Simulation summary

Sb2Te2Se (No. 71) | DFT-PBEsol | shear modulus (Hill average) 17.20 GPa | Young's modulus (Hill average) 45.07 GPa | Poisson's ratio (Hill average) 0.310 | longitudinal speed of sound in a polycrystal 3.144 km/s | transverse speed of sound in a polycrystal 1.651 km/s | elastic Debye temperature 176.1 K
C4H10N2O2 (No. 62), +1.6% equibiaxial strain in (100) | r2SCAN+D4 | electron effective mass 2.36 m_e
In2SnS (No. 1) | SevenNet-0 (machine-learned potential) | bulk modulus 22 GPa
mohite (dicopper tin trisulfide) | PET-OMAD-S (machine-learned potential) | formation energy -0.4 eV/atom [experiment: formation enthalpy -263.8 kJ/mol (powder, measured enthalpy of 2CuS + SnS reaction)]
C4H8I4Sn (No. 114), at 4.5 GPa | DD-RSH-CAM | computed smallest direct gap 4.947 eV
BaAl2Zr2O8 (P-3) | G0W0+BSE | binding energy of the lowest direct exciton 0.971 eV | refractive index at 589 nm with excitons 1.789
Mn3Pd2Ni (No. 74) | DFT-PBEsol | volume 14 Å³/atom
Mo2GaC MAX phase, +1.5% [11-20] uniaxial strain | DFT-PBEsol | volume 13 Å³/atom
RhCo3Al4 (No. 123), +2.25% [001] uniaxial strain | SOGGA (remark: doubtful: the k-mesh, or the interpolation on it, may be too coarse) | density of states within about 0.2 eV of the Fermi level 0.518 states/eV per atom
SnGe5SeTe5 (No. 8) | DFT-r2SCAN | formation energy -0.1 eV/atom
PtN2 (Pa-3), -0.5% biaxial strain in the (111) plane | DFT-HSE06 | electron effective mass 0.67 m_e
cadmium orthogermanate (No. 55) | DFT (LDA) | computed band gap 0.5 eV [experiment: Cd2GeO4 (amorphous): optical gap 3.4 eV]
Pb6Cd4Se4TeS5 (No. 6) | DFT-HSE06 | computed band gap 0.8 eV
C5H5N3O (No. 2), at 6 GPa | revPBE0 | computed band gap 4.0 eV
LiCuZnHfS4 (No. 16), +1% [010] uniaxial strain | DFT-HSE06 | volume 21 Å³/atom
V4GaS8 (F-43m), -0.75% biaxial strain in the (001) plane | LAK | density of states within about 0.4 eV of the Fermi level 0.649 states/eV per atom
SrCd2Bi2 (No. 164) | DFT-r2SCAN | bulk modulus 37 GPa
ordered In0.5Al0.5As (No. 156) | PET-OMat-S (machine-learned potential) | formation energy -0.3 eV/atom
MgSn3N4 (No. 139) | MACE-MPA-0 (machine-learned potential) | volume 13 Å³/atom
MgCuAgZn6 (No. 8) | DFT-PBEsol | density of states within about 0.2 eV of the Fermi level 0.260 states/eV per atom
CrPt5P (No. 123), ferromagnetic (110) planes stacked antiferromagnetically | DFT-PBEsol | density of states within about 0.4 eV of the Fermi level 0.752 states/eV per atom | largest spin moment on one atom 2.807 μB | energy relative to the ferromagnetic start 71.10 meV per Cr atom
Sr4IrAg3 (No. 166) | DFT-r2SCAN | density of states within about 0.2 eV of the Fermi level 0.519 states/eV per atom | shear modulus (Hill average) 16.84 GPa | Young's modulus (Hill average) 44.07 GPa | elastic constant C11 59.59 GPa | elastic constant C12 30.33 GPa | elastic constant C13 23.93 GPa
dicobalt boride (No. 140) | DFT (LDA) | magnetic moment 0.6 μB/atom [experiment: saturation moment per atom 0.507 μB (printed per 3d atom)]
ordered PbSe0.5Te0.5, 2D form | DFT-PBEsol (remark: doubtful) | hole mass (harmonic mean over directions) 0.127 m_e
Y2SnC (P63/mmc) | DFT-HSE06 | volume 22 Å³/atom
CsMg3ZnPAs2 (No. 25), -0.5% equibiaxial strain in (010) | DFT-r2SCAN | computed band gap 1.4 eV
Ni8Si (I4/mmm) | DFT-r2SCAN | elastic constant C13 184.3 GPa | elastic constant C33 305.2 GPa | elastic constant C44 139.8 GPa | largest spin moment on one atom 0.554 μB | Poisson's ratio (Hill average) 0.307 | longitudinal speed of sound in a polycrystal 6.378 km/s
Na2Ba2UO2S4 (No. 2), +3% equibiaxial strain in (001) | DFT-PBEsol | static dielectric constant 13
Ir4CoAl5 (P4/mmm) | DFT-PBEsol | reflectance at 589 nm 50.00 % | refractive index at 589 nm 2.872 | extinction coefficient at 589 nm 2.826 | refractive index at 193 nm 2.562 | extinction coefficient at 193 nm 1.531
C6H6AlIO2 (No. 2), at 2 GPa | rVV10 (remark: doubtful) | electron effective mass 2.07 m_e
NaPuCO5 (No. 194), +2.4% equibiaxial strain in (11-20) | PET-OMat-S (machine-learned potential) | volume 14 Å³/atom
Co5Ir (P4/mmm), -1% biaxial strain in the (001) plane | DFT-PBEsol | lattice constant a 2.524 Å | lattice constant c 10.37 Å | density 12.25 g/cm³ | mean distance to the nearest neighbour 2.454 Å | shortest distance from Ir to its first shell of neighbours 2.524 Å | longest distance from Ir to its first shell of neighbours 2.574 Å